Compound	Space group	System	measured	Functional	V/N [Å³/atom]
Ti3CN2	Immm	+1.2% biaxial strain in the (010) plane	-	GFN1-xTB (tight binding)	10
InGaSe2	P3m1	-	-	PBEsol+D3(BJ)	25
PdNi2	P6_3/mmc	-	-	SevenNet-l3i5 (machine-learned potential)	13
CoNi3Si8	Pmmm	+2% biaxial strain in the (001) plane	-	PET-OMAD-S (machine-learned potential)	13
Pb2ZrTiO6	Fm-3m	-	-	r²SCAN	13
KBiHf2O6	Amm2	+2.4% biaxial strain in the (001) plane	-	PET-OMAD-S (machine-learned potential)	14
Ge2Sb2Te5	Cm	+1% uniaxial strain along [001]	-	MACE-MPA-0 (machine-learned potential)	33
HfPtS2Se2	P2/m	-	-	PBE+D3(BJ)	21
Pb5S3Te2	I4/mmm	-	-	r²SCAN	30
NbMoN2	P-6	-	-	PET-OMat-S (machine-learned potential)	11
ruthenium metal (Ru)	-	-	volume 13.57 Å³/atom (diffraction)	MACE-MPA-0 (machine-learned potential)	14
Ba2TiRuO6	P4/mmm	-1% biaxial strain in the (001) plane	-	PET-OMat-S (machine-learned potential)	13